DFT results

compound, space group, case, functional, remark, average volume per atom [Å³ per atom], experiment
BeHgGe2P4, No. 42, -, HSE, -, 19.6, -
CdZnS2, P3m1, -, LDA, -, 21.4, -
C4H4Cl2HgN2O, No. 14, pressurized to 6 GPa, r²SCAN+D3(BJ), -, 10.7, "C4H4Cl2HgN2O (P21/c) at ambient pressure: volume 13.60 Å³/atom (295 K, diffraction)"
Ir3Ag2Cu2, No. 107, -, SevenNet-0 (machine-learned potential), -, 14.7, -
V2MoO8, No. 35, -, r²SCAN, -, 13.0, volume 13.18 Å³/atom (diffraction)
NiAs-type barium oxide, -, (10-10) plane strained biaxially by -2%, LDA, -, 19.1, -
Ta3Pd, No. 65, pressurized to 12 GPa, PET-OMat-S (machine-learned potential), -, 16.4, -
V4Pd4AgAu3, No. 5, (001) plane strained biaxially by +0.5%, MACE-MPA-0 (machine-learned potential), -, 15.5, -
HfNb3C2P2, P3m1, -, AM05, -, 13.7, -
V7Co, No. 139, -, r²SCAN, -, 12.7, -
distrontium iridium tetroxide, No. 139, -, LDA, -, 13.3, Sr2IrO4 (I41/acd): volume 13.89 Å³/atom (diffraction)
magnesium aluminate, No. 64, -, r²SCAN, -, 10.2, MgAl2O4 (Fd-3m): volume 9.45 Å³/atom (diffraction)
Bi3Se3O2, No. 139, pressurized to 4 GPa, r²SCAN+D3(BJ), -, 21.4, -
TbPtAs, No. 216, -, GGA-PBEsol, -, 21.3, -
Ca3HfMoO7, I4mm, -, r²SCAN, -, 13.2, -
LaScAg2Cd2As4, No. 156, -, PET-OMAD-S (machine-learned potential), -, 21.9, -
ordered ZnAs0.75P1.25, No. 1, -, GGA-PBEsol, -, 20.8, -
CsRbV2N4, F-43m, -2.4% biaxial strain in the (001) plane, HSE, -, 17.2, -
TiNbAlC, P-3m1, -, PET-OMat-S (machine-learned potential), -, 14.4, -
ZnAl2SnN4, Pm, -, LDA, -, 11.7, -
Hf2ZrTi3Ge2Si, No. 38, -, GGA-PBEsol, -, 17.3, -
CS2, Pbcn, at 2 GPa, rVV10, -, 21.8, -
C12H12Br2Cl2AuN2, No. 2, -, rVV10, -, 12.2, -
MgCd2HgS4, No. 156, -, PET-OMat-S (machine-learned potential), -, 25.6, -
La3Cd4, No. 71, -, GGA-PBEsol, -, 26.8, -
Pb3Zn2S4Se, No. 160, -, MACE-MPA-0+D3(BJ) (machine-learned potential), -, 22.7, -
ordered Ta0.5Nb2.5Ir, No. 115, -, N12, -, 16.8, -
lacunar spinel V4GaS8, No. 216, (001) plane strained biaxially by -1.5%, PET-OMAD-S (machine-learned potential), -, 16.3, unstrained V4GaS8 (F-43m): volume 17.34 Å³/atom (diffraction)
cubic lanthanum ferrite, -, -, revTPSS, doubtful, 11.3, "LaFeO3 (Pnma): volume 12.14 Å³/atom (275 K, diffraction)"
BaLaNiSbO6, No. 8, pressurized to 8 GPa, GGA-PBEsol, -, 12.2, -
Fe2CoPt3, No. 10, -, r²SCAN, -, 13.8, -
Mg2Pd5Ag3Au2, No. 8, pressurized to 2.5 GPa, GGA-PBEsol, -, 15.5, -